- D022-TiGa3 [I4/mmm]: DFT (LDA) N(E) within ~0.2 eV of EF 0.346 states/eV per atom, average vF 5.630 10⁵ m/s
- hexagonal TlZr2C [P63/mmc, no. 194], under biaxial strain of -1.5% in the (11-20) plane: DFT-PBEsol cell volume per atom 17.6 Å3/atom
- hexagonal Hg6HfMg [P-6m2, no. 187], ε_[0001] = -1.5%, uniaxial: DFT (r2SCAN) cell volume per atom 21.5 Å3/atom
- tetragonal Hf2YKO6 [P4/mmm, no. 123]: HSE06@PBE computed Eg (direct) 5.256 eV
- trigonal Mo2Se3Te [P3m1, no. 156]: SevenNet-0+D3(BJ) (machine-learned potential) cell volume per atom 21.2 Å3/atom
- monoclinic Pb3Sn3SeS2Te3 [Cm, no. 8]: rVV10 (remark: doubtful: the gap is so narrow that the bands may be inverted) electron effective mass m* 0.13 mₑ
- cubic GaMo6As [Pm-3, no. 200], under biaxial strain of -1% in the (001) plane: PET-MAD-S 1.6 (machine-learned potential) E_strained − E_unstrained 4.170 meV atom⁻¹, average in-plane normal stress (+ tensile, − compressive) -4.553 GPa
- baddeleyite-type NbNO, under biaxial strain of -1.5% in the (001) plane: HSE06@PBE computed Eg (direct) 3.194 eV; vs measured: NbNO (P21/c): band gap 2.1 eV (film)
- orthorhombic Al2In3As2Sb3 [Imm2, no. 44], strained +1.5% in shear between [010] and [100]: DFT-PBE E_strained − E_unstrained 0.371 meV atom⁻¹, shear stress τ 0.257 GPa
- rhombohedral RbCsH2 [R-3m, no. 166]: DFT-PBE bulk modulus B0 10 GPa
- beta-cristobalite SiO2 [I-42d], at 2.5 GPa: HSE06@PBE computed Eg (direct) 7.890 eV; vs measured: SiO2 (P42/mnm) at ambient pressure: optical gap 8.75 eV (single crystal, 290 K, optical absorption threshold)
- cubic PbRbCsCl6 [F-43m, no. 216]: DFT (LDA) cell volume per atom 27.6 Å3/atom
- ZrNbRu2Si2 [Pm], -1% uniaxial strain along [100]: PET-MAD-S 1.6 (machine-learned potential) cell volume per atom 15.2 Å3/atom
- beta-LaSc3B4O12 [R32]: MACE-MPA-0+D3(BJ) (machine-learned potential) formation energy per atom -3.26 eV atom⁻¹
- hexagonal RhV9Ca [P63/mmc, no. 194]: DFT-PBE formation energy per atom 0.32 eV atom⁻¹
- B2 CsBr: PBE+SOC computed electronic band gap 4.24 eV; vs measured: band gap 7.3 eV